Simulation summary

DFT (PBE) run on tetragonal Ge2SiN4 (I-42d), neutral vacancy on the germanium sublattice, simulation box of 28 atoms finished: calculated maximum gap around the Fermi energy = 1.567 eV, calculated ε(lowest unoccupied) − ε(highest occupied) = 0.000 eV
DFT-LDA run on hexagonal Ba2H3NO6 (P-62m), lanthanum atom occupying a barium lattice site, sublattice concentration 1/4 finished: calculated maximum gap around the Fermi energy = 3.119 eV, calculated ε(lowest unoccupied) − ε(highest occupied) = 0.000 eV
PBE0@PBE run on trigonal CdZn2S2Se (P3m1), neutral vacancy on the sulfur sublattice (next to 1 Cd and 3 Zn), simulation box of 24 atoms finished: calculated maximum gap around the Fermi energy = 2.258 eV, calculated ε(lowest unoccupied) − ε(highest occupied) = 2.258 eV
DFT (PBE) run on trigonal MgZnO2 (P3m1), silver atom occupying a zinc lattice site, sublattice concentration 1/9 finished: calculated maximum gap around the Fermi energy = 1.270 eV, calculated ε(lowest unoccupied) − ε(highest occupied) = 0.000 eV [experiment: MgZnO2 (alloy, P63mc): band gap = 4.5 eV (film)]